Relaxed structures from a DFT study of Cr on Ge's site in GeSe (Pnma)

They can include metastable forms and reference structures, such as a clean host or a free molecule. Learned potentials proposed many of the starting structures, and made any amorphous part.

A periodic cell (CrGe23Se24, charge -4), relaxed in HSE06:
48
Lattice="0 -3.7969 -9.0978 0 -11.3908 0 -10.9665 0 -4.5489" pbc="T T T"
Ge -10.404 -10.315 -12.9
Ge -9.803 -6.54 -12.869
Cr -10.396 -14.39 -12.58
Se -9.58 -12.303 -11.352
Se -9.197 -8.392 -11.169
Se -9.301 -4.743 -11.206
Ge -7.054 -12.256 -11.137
Ge -6.789 -4.681 -10.921
Ge -6.74 -8.423 -10.771
Se -7.036 -2.727 -9.323
Se -7.078 -10.447 -9.246
Se -6.959 -6.508 -9.067
Se -3.244 -4.727 -9.053
Ge -0.468 -12.624 -9.041
Se -3.086 -12.46 -9.018
Se -3.654 -8.633 -9.046
Ge -9.5 -6.556 -8.92
Ge -9.564 -10.37 -8.841
Ge -9.5 -2.771 -8.825
Ge -3.883 -10.659 -7.456
Ge -3.872 -6.625 -7.425
Ge -3.777 -2.907 -7.388
Se -9.355 -12.303 -7.139
Se -9.463 -8.49 -7.13
Se -9.39 -4.628 -7.081
Se -1.544 -10.487 -6.551
Se -1.542 -6.724 -6.606
Se -1.42 -3.011 -6.482
Ge -7.061 -4.748 -6.23
Ge -7.097 -12.083 -6.104
Ge -7.227 -8.61 -6.099
Ge -1.411 -8.555 -4.865
Se -3.892 -12.425 -4.659
Ge -1.335 -12.448 -4.749
Se -3.979 -4.837 -4.677
Se -3.919 -8.664 -4.578
Se -7.764 -6.601 -4.649
Ge -1.439 -4.878 -4.631
Se -7.391 -2.751 -4.599
Se -8.065 -10.426 -4.467
Ge -4.195 -2.94 -2.967
Ge -4.234 -6.735 -2.93
Ge -4.05 -10.599 -2.817
Se -1.608 -10.481 -2.509
Se -1.74 -2.901 -2.503
Se -1.82 -6.75 -2.378
Ge -1.33 -4.816 -0.9
Ge -0.775 -0.251 -0.477

A periodic cell (CrGe23Se24, charge -4, net moment 2 μB), relaxed in HSE06:
48
Lattice="0 -3.7969 -9.0978 0 -11.3908 0 -10.9665 0 -4.5489" pbc="T T T"
Ge -10.588 -10.411 -12.885
Ge -9.758 -6.681 -12.841
Cr -10.328 -14.297 -12.554
Se -9.473 -12.174 -11.287
Se -9.305 -4.793 -11.2
Se -9.173 -8.438 -11.142
Ge -6.983 -12.197 -10.985
Ge -6.815 -4.626 -10.878
Ge -6.707 -8.391 -10.731
Ge -0.706 -12.586 -9.262
Se -7.057 -2.713 -9.217
Se -3.207 -12.439 -9.071
Se -7.001 -10.387 -9.137
Se -3.666 -8.644 -9.089
Se -6.95 -6.474 -9.046
Se -3.272 -4.772 -9.042
Ge -9.495 -6.588 -8.894
Ge -9.523 -10.325 -8.816
Ge -9.547 -2.762 -8.746
Ge -3.939 -10.607 -7.473
Ge -3.902 -6.641 -7.431
Ge -3.829 -2.917 -7.409
Se -9.378 -12.251 -7.056
Se -9.382 -8.462 -7.095
Se -9.392 -4.633 -7.048
Se -1.579 -10.477 -6.589
Se -1.562 -6.736 -6.618
Se -1.48 -2.963 -6.543
Ge -7.016 -4.739 -6.233
Ge -7.08 -12.12 -6.093
Ge -7.12 -8.503 -6.087
Ge -1.387 -8.543 -4.868
Ge -1.324 -12.431 -4.784
Se -4.041 -4.857 -4.772
Se -3.888 -12.399 -4.713
Se -7.684 -6.555 -4.625
Ge -1.487 -4.889 -4.625
Se -7.346 -2.761 -4.566
Se -7.946 -10.379 -4.494
Se -3.897 -8.678 -4.539
Ge -4.288 -2.947 -3.08
Ge -4.258 -6.697 -2.95
Ge -3.966 -10.606 -2.795
Se -1.832 -2.925 -2.554
Se -1.526 -10.544 -2.478
Se -1.818 -6.702 -2.458
Ge -1.317 -4.784 -0.907
Ge -0.715 -0.753 -0.627

A periodic cell (CrGe23Se24, charge +1, net moment 3 μB), relaxed in DD-RSH-CAM:
48
Lattice="0 -3.7969 -9.0978 0 -11.3908 0 -10.9665 0 -4.5489" pbc="T T T"
Ge -9.686 -10.414 -13.093
Ge -9.735 -6.644 -13.082
Cr -10.289 -14.201 -12.744
Se -9.427 -12.275 -11.368
Se -9.314 -8.525 -11.423
Se -9.443 -4.769 -11.373
Ge -6.909 -4.642 -10.971
Ge -6.906 -12.322 -10.948
Ge -6.798 -8.494 -10.908
Ge -1.235 -8.555 -9.517
Se -7.122 -10.419 -9.236
Se -7.05 -6.569 -9.24
Se -7.14 -2.8 -9.23
Se -3.577 -4.772 -9.054
Se -3.635 -12.406 -9.028
Se -3.729 -8.583 -9.04
Ge -9.58 -10.389 -8.687
Ge -9.517 -6.602 -8.708
Ge -9.589 -2.866 -8.667
Ge -4.127 -10.494 -7.369
Ge -4.113 -6.675 -7.391
Ge -4.039 -2.915 -7.404
Se -9.334 -12.34 -7.034
Se -9.329 -8.486 -6.991
Se -9.257 -4.744 -6.971
Se -1.663 -10.431 -6.731
Se -1.658 -6.676 -6.74
Se -1.548 -2.853 -6.723
Ge -6.842 -4.691 -6.247
Ge -6.998 -12.191 -6.146
Ge -6.974 -8.614 -6.138
Ge -1.162 -4.828 -5.054
Ge -1.234 -12.277 -5.041
Ge -1.345 -8.55 -5.021
Se -7.233 -6.607 -4.579
Se -7.283 -2.793 -4.578
Se -3.733 -12.43 -4.538
Se -7.823 -10.418 -4.539
Se -3.83 -8.575 -4.496
Se -3.641 -4.776 -4.405
Ge -4.139 -10.528 -2.862
Ge -4.092 -6.7 -2.767
Ge -4.024 -2.872 -2.759
Se -1.639 -10.46 -2.341
Se -1.581 -6.683 -2.113
Se -1.51 -2.85 -2.141
Ge -1.23 -8.658 -0.618
Ge -1.16 -0.871 -0.639

A periodic cell (CrGe23Se24, net moment 4 μB), relaxed in DD-RSH-CAM:
48
Lattice="0 -3.7969 -9.0978 0 -11.3908 0 -10.9665 0 -4.5489" pbc="T T T"
Ge -9.657 -10.396 -13.083
Ge -9.69 -6.662 -13.053
Cr -10.142 -14.225 -12.671
Se -9.266 -8.53 -11.417
Se -9.396 -12.155 -11.33
Se -9.373 -4.901 -11.298
Ge -6.914 -12.269 -10.909
Ge -6.879 -4.718 -10.921
Ge -6.762 -8.493 -10.833
Ge -1.257 -8.555 -9.593
Se -7.092 -10.391 -9.156
Se -7.149 -2.812 -9.249
Se -3.709 -12.39 -9.068
Se -7.032 -6.612 -9.135
Se -3.62 -4.786 -9.078
Se -3.742 -8.576 -9.042
Ge -9.58 -10.389 -8.673
Ge -9.525 -6.636 -8.693
Ge -9.594 -2.85 -8.677
Ge -4.14 -10.494 -7.376
Ge -4.112 -6.673 -7.389
Ge -4.008 -2.911 -7.422
Se -9.338 -12.332 -7.021
Se -9.282 -4.735 -6.99
Se -9.337 -8.511 -6.929
Se -1.664 -10.43 -6.729
Se -1.648 -6.68 -6.736
Se -1.501 -2.854 -6.732
Ge -6.848 -4.699 -6.299
Ge -6.965 -12.196 -6.163
Ge -6.957 -8.613 -6.149
Ge -1.256 -12.284 -5.044
Ge -1.363 -8.555 -5.017
Ge -1.21 -4.82 -5.05
Se -7.203 -6.588 -4.603
Se -7.252 -2.815 -4.615
Se -3.761 -12.414 -4.543
Se -7.713 -10.441 -4.514
Se -3.857 -8.567 -4.51
Se -3.7 -4.764 -4.483
Ge -4.165 -10.514 -2.862
Ge -4.159 -6.673 -2.823
Ge -4.061 -2.883 -2.802
Se -1.677 -10.444 -2.342
Se -1.655 -6.665 -2.194
Se -1.554 -2.848 -2.203
Ge -1.186 -0.899 -0.653
Ge -1.273 -8.586 -0.624

A periodic cell (CrGe23Se24, charge -1, net moment 5 μB), relaxed in DD-RSH-CAM:
48
Lattice="0 -3.7969 -9.0978 0 -11.3908 0 -10.9665 0 -4.5489" pbc="T T T"
Ge -9.693 -10.402 -13.004
Ge -9.704 -6.627 -13.002
Cr -10.297 -14.228 -12.668
Se -9.259 -8.505 -11.367
Se -9.367 -12.177 -11.263
Se -9.337 -4.846 -11.264
Ge -6.892 -12.256 -10.88
Ge -6.85 -4.693 -10.908
Ge -6.744 -8.481 -10.819
Se -7.115 -2.8 -9.218
Se -3.585 -12.417 -9.107
Se -7.062 -10.374 -9.128
Se -3.698 -8.583 -9.059
Se -7.02 -6.598 -9.127
Se -3.542 -4.782 -9.077
Ge -9.569 -10.383 -8.726
Ge -9.529 -6.599 -8.741
Ge -9.591 -2.834 -8.712
Ge -4.012 -2.902 -7.46
Ge -4.077 -10.537 -7.429
Ge -4.049 -6.659 -7.4
Se -9.375 -12.317 -7.045
Se -9.36 -8.482 -6.981
Se -9.302 -4.711 -7.01
Se -1.635 -10.461 -6.711
Se -1.615 -6.692 -6.684
Se -1.546 -2.895 -6.664
Ge -6.872 -4.692 -6.289
Ge -7.017 -12.152 -6.15
Ge -7.011 -8.613 -6.142
Ge -1.293 -12.32 -5.004
Ge -1.394 -8.575 -4.979
Ge -1.311 -4.86 -4.898
Se -7.254 -6.584 -4.597
Se -3.83 -4.787 -4.559
Se -7.275 -2.793 -4.619
Se -3.799 -12.391 -4.53
Se -7.831 -10.418 -4.519
Se -3.889 -8.597 -4.5
Ge -4.109 -10.515 -2.8
Ge -4.164 -6.676 -2.836
Ge -4.087 -2.912 -2.84
Se -1.6 -10.461 -2.345
Se -1.67 -6.66 -2.315
Se -1.598 -2.885 -2.303
Ge -1.049 -0.868 -0.652
Ge -1.1 -8.658 -0.627
Ge -1.241 -4.78 -0.639

A periodic cell (CrGe23Se24, charge -2, net moment 4 μB), relaxed in DD-RSH-CAM:
48
Lattice="0 -3.7969 -9.0978 0 -11.3908 0 -10.9665 0 -4.5489" pbc="T T T"
Ge -9.804 -10.379 -12.978
Ge -9.793 -6.636 -12.969
Cr -10.279 -14.236 -12.532
Se -9.262 -8.502 -11.324
Se -9.374 -12.161 -11.24
Se -9.345 -4.864 -11.215
Ge -6.886 -12.254 -10.899
Ge -6.854 -4.686 -10.902
Ge -6.737 -8.471 -10.824
Se -7.103 -2.783 -9.207
Se -3.412 -12.462 -9.135
Se -7.024 -10.376 -9.141
Se -3.691 -8.587 -9.096
Se -7.018 -6.588 -9.114
Se -3.404 -4.711 -9.041
Ge -9.533 -6.604 -8.771
Ge -9.54 -10.369 -8.748
Ge -9.585 -2.798 -8.711
Ge -3.973 -10.58 -7.497
Ge -3.943 -6.625 -7.419
Ge -3.942 -2.856 -7.424
Se -9.348 -12.287 -7.039
Se -9.332 -8.492 -6.984
Se -9.34 -4.698 -7.026
Se -1.583 -10.467 -6.708
Se -1.584 -6.684 -6.627
Se -1.537 -2.918 -6.55
Ge -6.917 -4.688 -6.278
Ge -7.008 -12.148 -6.117
Ge -7.004 -8.614 -6.102
Ge -1.316 -12.351 -4.969
Ge -1.425 -8.57 -4.97
Se -3.987 -4.805 -4.695
Se -3.84 -12.362 -4.565
Se -7.327 -6.579 -4.594
Ge -1.448 -4.865 -4.596
Se -7.331 -2.788 -4.608
Se -7.854 -10.422 -4.47
Se -3.94 -8.645 -4.537
Ge -4.249 -6.676 -2.93
Ge -4.175 -2.936 -2.938
Ge -4.065 -10.523 -2.779
Se -1.726 -2.93 -2.452
Se -1.526 -10.461 -2.448
Se -1.785 -6.678 -2.447
Ge -1.305 -4.798 -0.817
Ge -0.882 -8.923 -0.579
Ge -0.882 -0.599 -0.581

A periodic cell (CrGe23Se24, charge -3, net moment 5 μB), relaxed in DD-RSH-CAM:
48
Lattice="0 -3.7969 -9.0978 0 -11.3908 0 -10.9665 0 -4.5489" pbc="T T T"
Ge -9.739 -10.396 -13.007
Ge -9.739 -6.612 -13.002
Cr -10.351 -14.23 -12.54
Se -9.219 -8.499 -11.358
Se -9.348 -12.164 -11.277
Se -9.307 -4.845 -11.273
Ge -6.877 -12.253 -10.919
Ge -6.835 -4.684 -10.933
Ge -6.71 -8.478 -10.808
Se -7.11 -2.789 -9.235
Se -3.462 -12.487 -9.053
Se -7.028 -10.383 -9.135
Se -3.714 -8.607 -9.103
Se -6.999 -6.576 -9.132
Se -3.432 -4.696 -9.017
Ge -9.512 -6.603 -8.758
Ge -9.543 -10.375 -8.715
Ge -9.585 -2.78 -8.694
Ge -3.985 -10.575 -7.454
Ge -3.942 -6.64 -7.421
Ge -4.075 -2.892 -7.366
Se -9.303 -12.293 -7.021
Se -9.29 -8.484 -6.984
Se -9.324 -4.692 -7.011
Se -1.589 -10.484 -6.695
Se -1.582 -6.68 -6.651
Se -1.704 -2.932 -6.469
Ge -6.884 -4.673 -6.285
Ge -6.882 -12.153 -6.187
Ge -6.881 -8.57 -6.212
Ge -1.413 -8.566 -4.982
Ge -1.389 -12.371 -4.932
Se -7.608 -10.382 -4.589
Se -3.932 -8.633 -4.554
Se -7.278 -6.589 -4.622
Se -4.031 -4.842 -4.646
Ge -1.496 -4.82 -4.578
Se -7.27 -2.772 -4.62
Se -3.901 -12.352 -4.544
Ge -4.245 -6.711 -2.897
Ge -4.22 -2.946 -2.924
Ge -4.125 -10.499 -2.791
Se -1.597 -10.455 -2.467
Se -1.766 -2.948 -2.466
Se -1.783 -6.694 -2.435
Ge -1.329 -4.812 -0.822
Ge -0.953 -8.977 -0.503
Ge -0.932 -0.539 -0.508

A periodic cell (CrGe23Se24, charge +4), relaxed in DD-RSH-CAM:
48
Lattice="0 -3.7969 -9.0978 0 -11.3908 0 -10.9665 0 -4.5489" pbc="T T T"
Se -9.579 -12.305 -11.889
Se -9.505 -4.558 -11.823
Se -9.415 -8.437 -11.636
Ge -7.286 -12.272 -10.956
Ge -7.007 -8.446 -10.916
Ge -7.119 -4.612 -10.942
Ge -1.446 -12.473 -9.401
Ge -1.421 -8.647 -9.385
Ge -1.476 -4.862 -9.386
Se -7.346 -10.394 -9.299
Se -7.288 -6.523 -9.259
Se -7.436 -2.718 -9.263
Se -3.947 -12.447 -9.116
Se -3.954 -8.663 -9.117
Se -3.979 -4.852 -9.111
Ge -9.763 -10.412 -8.419
Ge -9.708 -6.565 -8.435
Ge -9.85 -2.795 -8.306
Ge -4.364 -10.549 -7.466
Ge -4.383 -6.761 -7.459
Ge -4.379 -2.929 -7.453
Se -1.874 -10.492 -6.851
Se -1.867 -6.681 -6.853
Se -1.89 -2.888 -6.859
Se -9.095 -4.705 -6.795
Se -9.109 -12.197 -6.699
Se -9.205 -8.587 -6.705
Ge -6.574 -12.264 -6.158
Ge -6.641 -8.501 -6.183
Ge -6.558 -4.662 -6.134
Ge -1.163 -12.383 -5.301
Ge -1.194 -8.586 -5.273
Ge -1.193 -4.77 -5.295
Cr -9.379 -10.341 -4.586
Se -6.877 -10.361 -4.534
Se -6.994 -6.587 -4.477
Se -6.966 -2.765 -4.485
Se -3.585 -12.426 -4.396
Se -3.586 -8.638 -4.378
Se -3.597 -4.846 -4.394
Ge -9.506 -6.475 -4.283
Ge -9.524 -2.761 -4.258
Ge -3.983 -10.542 -2.751
Ge -3.98 -2.929 -2.778
Ge -3.952 -6.733 -2.748
Se -1.567 -10.574 -2.003
Se -1.543 -6.767 -1.971
Se -1.567 -2.95 -1.981

A periodic cell (CrGe23Se24, charge +4, net moment 2 μB), relaxed in DD-RSH-CAM:
48
Lattice="0 -3.7969 -9.0978 0 -11.3908 0 -10.9665 0 -4.5489" pbc="T T T"
Se -9.499 -12.343 -11.852
Se -9.481 -4.567 -11.815
Se -9.407 -8.451 -11.609
Ge -7.159 -12.273 -10.933
Ge -6.997 -8.45 -10.902
Ge -7.07 -4.608 -10.914
Ge -1.468 -12.445 -9.41
Ge -1.414 -8.643 -9.412
Ge -1.479 -4.868 -9.381
Se -7.379 -10.372 -9.272
Se -7.295 -6.531 -9.241
Se -7.451 -2.729 -9.223
Se -3.97 -12.451 -9.133
Se -3.943 -8.646 -9.135
Se -3.993 -4.845 -9.121
Ge -9.757 -10.408 -8.402
Ge -9.696 -6.572 -8.441
Ge -9.825 -2.796 -8.31
Ge -4.371 -10.535 -7.49
Ge -4.377 -6.747 -7.466
Ge -4.393 -2.938 -7.456
Se -1.869 -10.482 -6.878
Se -1.896 -2.884 -6.869
Se -1.86 -6.671 -6.844
Se -9.117 -4.712 -6.797
Se -9.142 -12.187 -6.651
Se -9.189 -8.596 -6.686
Ge -6.59 -12.291 -6.205
Ge -6.621 -8.472 -6.191
Ge -6.587 -4.667 -6.163
Ge -1.194 -12.369 -5.313
Ge -1.21 -8.583 -5.272
Ge -1.205 -4.746 -5.281
Cr -9.357 -10.363 -4.573
Se -6.857 -10.373 -4.55
Se -7.015 -6.571 -4.504
Se -6.995 -2.771 -4.518
Se -3.59 -12.427 -4.407
Se -3.603 -8.65 -4.388
Se -3.596 -4.841 -4.394
Ge -9.545 -6.492 -4.257
Ge -9.544 -2.787 -4.239
Ge -3.968 -6.735 -2.753
Ge -3.99 -2.928 -2.776
Ge -3.975 -10.543 -2.743
Se -1.559 -10.561 -1.993
Se -1.549 -6.759 -2.003
Se -1.576 -2.95 -2.003

A periodic cell (CrGe23Se24, charge +2), relaxed in DD-RSH-CAM:
48
Lattice="0 -3.7969 -9.0978 0 -11.3908 0 -10.9665 0 -4.5489" pbc="T T T"
Se -9.414 -4.591 -11.762
Se -9.395 -12.334 -11.722
Se -9.306 -8.465 -11.555
Ge -7.031 -12.284 -10.882
Ge -6.897 -8.463 -10.819
Ge -7.027 -4.634 -10.821
Ge -1.343 -12.392 -9.509
Ge -1.316 -8.602 -9.491
Ge -1.408 -4.816 -9.457
Se -7.357 -10.392 -9.2
Se -7.32 -6.56 -9.165
Se -7.46 -2.732 -9.161
Se -3.836 -12.44 -9.052
Se -3.828 -8.624 -9.024
Se -3.917 -4.837 -9.025
Ge -9.747 -10.433 -8.424
Ge -9.748 -6.61 -8.439
Ge -9.865 -2.805 -8.333
Ge -4.211 -10.551 -7.397
Ge -4.235 -2.925 -7.363
Ge -4.187 -6.748 -7.338
Se -1.722 -10.469 -6.81
Se -1.67 -6.676 -6.798
Se -9.245 -4.734 -6.806
Se -1.74 -2.847 -6.832
Se -9.21 -12.193 -6.653
Se -9.254 -8.627 -6.699
Ge -6.664 -12.288 -6.291
Ge -6.674 -8.476 -6.264
Ge -6.722 -4.66 -6.289
Ge -1.115 -4.727 -5.254
Ge -1.182 -12.36 -5.2
Ge -1.181 -8.585 -5.172
Se -6.88 -10.4 -4.654
Se -7.049 -6.56 -4.614
Se -7.056 -2.778 -4.619
Se -3.604 -12.403 -4.455
Cr -9.383 -10.343 -4.491
Se -3.532 -4.811 -4.464
Se -3.603 -8.606 -4.445
Ge -9.595 -2.802 -4.163
Ge -9.576 -6.562 -4.148
Ge -4.064 -10.518 -2.798
Ge -4.041 -6.7 -2.82
Ge -4.051 -2.934 -2.84
Se -1.627 -10.521 -2.073
Se -1.608 -6.7 -2.09
Se -1.644 -2.903 -2.061

A periodic cell (CrGe23Se24, charge +2, net moment 4 μB), relaxed in DD-RSH-CAM:
48
Lattice="0 -3.7969 -9.0978 0 -11.3908 0 -10.9665 0 -4.5489" pbc="T T T"
Se -9.38 -12.363 -11.711
Se -9.446 -4.647 -11.684
Se -9.302 -8.494 -11.546
Ge -7.003 -12.286 -10.87
Ge -6.89 -8.469 -10.822
Ge -7.03 -4.638 -10.813
Ge -1.373 -12.381 -9.5
Ge -1.319 -8.597 -9.506
Ge -1.411 -4.827 -9.463
Se -7.345 -10.387 -9.184
Se -7.287 -6.564 -9.158
Se -3.87 -12.437 -9.063
Se -3.828 -8.619 -9.054
Se -7.438 -2.744 -9.146
Se -3.911 -4.842 -9.036
Ge -9.726 -6.608 -8.461
Ge -9.741 -10.408 -8.424
Ge -9.84 -2.801 -8.351
Ge -4.215 -10.533 -7.414
Ge -4.209 -6.757 -7.364
Ge -4.234 -2.935 -7.368
Se -1.725 -10.461 -6.816
Se -1.706 -6.679 -6.786
Se -9.254 -4.732 -6.815
Se -1.734 -2.854 -6.834
Se -9.203 -12.182 -6.655
Se -9.243 -8.586 -6.724
Ge -6.638 -12.261 -6.295
Ge -6.659 -8.456 -6.275
Ge -6.734 -4.642 -6.274
Ge -1.174 -12.352 -5.216
Ge -1.181 -8.582 -5.176
Ge -1.146 -4.727 -5.228
Se -6.78 -10.364 -4.664
Se -7.035 -6.559 -4.606
Se -7.08 -2.753 -4.604
Se -3.6 -12.403 -4.459
Cr -9.413 -10.398 -4.468
Se -3.574 -4.812 -4.472
Se -3.604 -8.606 -4.44
Ge -9.568 -6.578 -4.155
Ge -9.612 -2.818 -4.145
Ge -4.058 -10.523 -2.799
Ge -4.06 -6.702 -2.821
Ge -4.061 -2.934 -2.845
Se -1.622 -10.523 -2.066
Se -1.63 -6.699 -2.093
Se -1.644 -2.901 -2.078

A periodic cell (CrGe23Se24, charge -4, net moment 4 μB), relaxed in DD-RSH-CAM:
48
Lattice="0 -3.7969 -9.0978 0 -11.3908 0 -10.9665 0 -4.5489" pbc="T T T"
Cr -9.49 -14.104 -13.024
Ge -9.669 -10.37 -12.993
Ge -9.852 -6.558 -13.028
Se -9.46 -4.735 -11.367
Se -9.299 -12.2 -11.328
Se -9.529 -8.455 -11.268
Ge -6.986 -8.433 -10.914
Ge -6.839 -12.242 -10.782
Ge -6.971 -4.704 -10.784
Se -3.772 -12.547 -9.295
Se -3.951 -4.817 -9.154
Se -7.128 -10.298 -9.136
Se -3.909 -8.577 -9.149
Se -7.265 -6.615 -9.089
Se -7.357 -2.785 -9.13
Ge -9.663 -10.378 -8.781
Ge -9.775 -6.633 -8.619
Ge -9.855 -2.808 -8.562
Ge -4.319 -2.909 -7.584
Ge -4.247 -6.649 -7.482
Ge -4.338 -10.387 -7.44
Se -9.239 -12.236 -7.051
Se -9.319 -8.58 -7.004
Se -9.48 -4.702 -6.863
Se -1.85 -2.977 -6.853
Se -1.932 -10.453 -6.718
Se -1.779 -6.742 -6.745
Ge -6.981 -4.686 -6.206
Ge -6.1 -12.369 -6.02
Ge -5.72 -8.662 -5.877
Ge -1.559 -12.505 -5.197
Ge -1.406 -8.575 -5.048
Ge -1.567 -4.796 -4.966
Se -4.081 -4.896 -4.735
Se -6.915 -10.424 -4.636
Se -7.294 -2.763 -4.582
Se -3.981 -12.45 -4.475
Se -7.267 -6.466 -4.454
Se -3.865 -8.656 -4.186
Ge -4.284 -3.043 -2.947
Ge -4.246 -6.58 -2.782
Se -1.513 -10.608 -2.497
Se -1.805 -6.667 -2.356
Se -1.849 -2.931 -2.435
Ge -4.032 -10.442 -2.072
Ge -0.356 -8.998 -0.934
Ge -1.417 -4.756 -0.791
Ge -0.106 -0.462 -0.832

A periodic cell (CrGe23Se24, charge +2, net moment 4 μB), relaxed in DD-RSH-CAM with forces of up to 0.16 eV/Å left:
48
Lattice="0 -3.7969 -9.0978 0 -11.3908 0 -10.9665 0 -4.5489" pbc="T T T"
Ge -9.75 -10.392 -13.057
Ge -9.789 -6.68 -13.023
Cr -10.17 -14.211 -12.676
Se -9.259 -8.535 -11.387
Se -9.381 -12.185 -11.337
Se -9.392 -4.881 -11.302
Ge -6.893 -12.244 -10.96
Ge -6.901 -4.632 -10.992
Ge -6.748 -8.452 -10.903
Ge -1.296 -8.566 -9.554
Se -7.133 -2.766 -9.286
Se -7.051 -10.353 -9.22
Se -6.982 -6.536 -9.234
Se -3.714 -12.405 -9.019
Se -3.771 -8.601 -9.014
Se -3.677 -4.801 -9.047
Ge -9.521 -10.379 -8.701
Ge -9.45 -6.603 -8.723
Ge -9.574 -2.826 -8.646
Ge -4.149 -6.699 -7.378
Ge -4.051 -2.928 -7.386
Ge -4.152 -10.517 -7.348
Se -9.307 -12.286 -7.021
Se -9.282 -8.484 -7.011
Se -9.228 -4.722 -7.019
Se -1.662 -10.445 -6.74
Se -1.666 -6.676 -6.74
Se -1.528 -2.853 -6.734
Ge -6.794 -4.7 -6.24
Ge -6.926 -12.224 -6.134
Ge -6.905 -8.606 -6.122
Ge -1.28 -8.56 -5.064
Ge -1.191 -4.804 -5.063
Ge -1.228 -12.288 -5.049
Se -7.281 -6.598 -4.597
Se -7.324 -2.814 -4.592
Se -3.738 -12.43 -4.549
Se -7.723 -10.434 -4.514
Se -3.765 -8.592 -4.512
Se -3.673 -4.797 -4.463
Ge -4.178 -10.534 -2.89
Ge -4.119 -6.718 -2.819
Ge -4.083 -2.905 -2.821
Se -1.724 -10.477 -2.286
Se -1.609 -2.879 -2.168
Se -1.655 -6.672 -2.148
Ge -1.295 -8.616 -0.598
Ge -1.252 -0.928 -0.604

A periodic cell (CrGe23Se24, charge -3, net moment 5 μB), relaxed in DD-RSH-CAM:
48
Lattice="0 -3.7969 -9.0978 0 -11.3908 0 -10.9665 0 -4.5489" pbc="T T T"
Ge -9.778 -10.37 -12.999
Ge -9.764 -6.639 -12.995
Cr -10.27 -14.248 -12.496
Se -9.223 -8.492 -11.347
Se -9.386 -12.144 -11.243
Se -9.287 -4.87 -11.228
Ge -6.883 -12.264 -10.908
Ge -6.774 -4.679 -10.904
Ge -6.7 -8.48 -10.784
Se -7.102 -2.778 -9.21
Se -3.438 -12.497 -9.121
Se -7.025 -10.396 -9.112
Se -3.742 -8.598 -9.112
Se -6.988 -6.575 -9.095
Se -3.427 -4.72 -9.041
Ge -9.512 -6.578 -8.814
Ge -9.551 -10.352 -8.723
Ge -9.61 -2.8 -8.699
Ge -4.002 -10.595 -7.504
Ge -3.99 -6.622 -7.424
Ge -3.999 -2.903 -7.414
Se -9.384 -12.279 -7.01
Se -9.316 -8.465 -6.987
Se -9.339 -4.701 -7.039
Se -1.603 -10.475 -6.729
Se -1.613 -6.678 -6.648
Se -1.524 -2.935 -6.533
Ge -6.893 -4.709 -6.313
Ge -7.02 -12.129 -6.142
Ge -6.992 -8.632 -6.121
Ge -1.34 -12.359 -4.973
Ge -1.435 -8.557 -4.997
Se -4.014 -4.785 -4.686
Se -3.868 -12.359 -4.556
Se -7.291 -6.595 -4.598
Ge -1.441 -4.834 -4.59
Se -7.307 -2.788 -4.638
Se -3.949 -8.647 -4.539
Se -7.84 -10.421 -4.443
Ge -4.245 -6.671 -2.933
Ge -4.21 -2.935 -2.923
Ge -4.073 -10.515 -2.753
Se -1.735 -2.931 -2.47
Se -1.495 -10.433 -2.433
Se -1.794 -6.685 -2.447
Ge -1.342 -4.793 -0.828
Ge -0.811 -0.548 -0.595
Ge -0.899 -8.977 -0.5

A periodic cell (CrGe23Se24, charge -1, net moment 3 μB), relaxed in DD-RSH-CAM:
48
Lattice="0 -3.7969 -9.0978 0 -11.3908 0 -10.9665 0 -4.5489" pbc="T T T"
Ge -9.72 -10.402 -13.044
Ge -9.723 -6.65 -13.023
Cr -10.243 -14.253 -12.619
Se -9.271 -8.525 -11.395
Se -9.413 -12.173 -11.291
Se -9.371 -4.891 -11.259
Ge -6.927 -12.274 -10.92
Ge -6.882 -4.705 -10.925
Ge -6.76 -8.493 -10.829
Se -7.072 -10.397 -9.156
Se -7.114 -2.803 -9.233
Se -3.511 -12.423 -9.103
Se -3.663 -8.56 -9.061
Se -7.038 -6.606 -9.134
Se -3.542 -4.735 -9.054
Ge -9.571 -10.394 -8.703
Ge -9.533 -6.634 -8.723
Ge -9.581 -2.836 -8.708
Ge -4.022 -10.522 -7.447
Ge -4.001 -6.651 -7.384
Ge -3.969 -2.86 -7.413
Se -9.335 -12.333 -7.038
Se -9.297 -4.725 -7.016
Se -9.339 -8.516 -6.948
Se -1.611 -10.436 -6.71
Se -1.6 -6.648 -6.635
Se -1.529 -2.901 -6.627
Ge -6.872 -4.71 -6.284
Ge -6.983 -12.18 -6.146
Ge -6.981 -8.637 -6.128
Ge -1.299 -12.321 -5.008
Ge -1.396 -8.557 -4.968
Ge -1.369 -4.854 -4.757
Se -3.823 -12.376 -4.564
Se -7.256 -6.605 -4.599
Se -3.886 -4.75 -4.55
Se -7.277 -2.811 -4.616
Se -7.803 -10.448 -4.49
Se -3.908 -8.574 -4.543
Ge -4.151 -10.488 -2.86
Ge -4.174 -6.664 -2.848
Ge -4.102 -2.862 -2.83
Se -1.636 -10.45 -2.423
Se -1.684 -6.653 -2.359
Se -1.607 -2.829 -2.297
Ge -1.224 -4.776 -0.696
Ge -1.049 -8.81 -0.601
Ge -1.104 -0.738 -0.631
